Computed values

We ran AM05 on YLaAl4 (F-43m) and found that its formation energy per atom is -0.49 eV/atom.
We ran r2SCAN+D3(BJ) on tetragonal calcium titanium oxide (-0.75% axial strain in the [110] direction) and found that its E_strain is 0.600 meV per atom and its uniaxial stress (tension positive) is -2.336 GPa.
We ran r2SCAN on CrAl3 (I4/mmm) and found that its unit-cell parameter a is 3.823 Å, its unit cell dimension c is 8.046 Å, its ρ_calc is 3.754 g/cm³ and its mean NN distance is 2.703 Å.
When TaTi3O8 (R-3) is calculated with MACE-MPA-0 (machine-learned potential), the bulk modulus is 234 GPa.
When As2AlN3 (Cm) is calculated with PBEsol, the atomic volume is 13.0 Å^3/atom.
When Ti5Mo4 (P-3m1) (+1.2% biaxial strain in the (10-10) plane) is calculated with r2SCAN+SOC, the computed band gap is 0.00 eV.
When C2N4O4S3 (C2/c) (-1% biaxial strain in the (001) plane) is calculated with HSE06+D3, the unit-cell parameter a is 14.25 Å, the lattice parameter b is 8.368 Å, the unit cell dimension c is 8.609 Å, the ρ_calc is 1.978 g/cm³, the mean NN distance is 1.370 Å and the min. N–1NN distance is 1.218 Å. In the lab, C2N4O4S3 (C2/c) shows b = 8.436 Å (single crystal, 293 K, single-crystal X-ray diffraction, on the paper's own axes).
When PbHg6Te7 (R3m) is calculated with PET-OMat-S (machine-learned potential) (remark: without LO-TO splitting), the highest optical phonon frequency at Γ is 126 cm⁻¹.
We ran BLYP on LiMgPtBi (F-43m) and found that its computed band gap is 0.00 eV.
When HfVS3Se (Pm) is calculated with LDA (remark: doubtful: it includes the strain energy of another functional's geometry), the formation energy per atom is -1.18 eV/atom.
We ran v2-sregTM on Co3Si2 (R-3m) and found that its computed band gap is 0.00 eV.
When IF5 (iodine pentafluoride) (Cmc2_1) is calculated with HSE06+D3, the unit-cell parameter a is 6.658 Å, the lattice parameter b is 7.162 Å, the unit cell dimension c is 8.552 Å, the ρ_calc is 3.614 g/cm³, the mean NN distance is 1.863 Å and the min. I–1NN distance is 1.816 Å. In the lab, IF5 (C2/c) shows a density of 3.678 g/cm³ (273.15 K).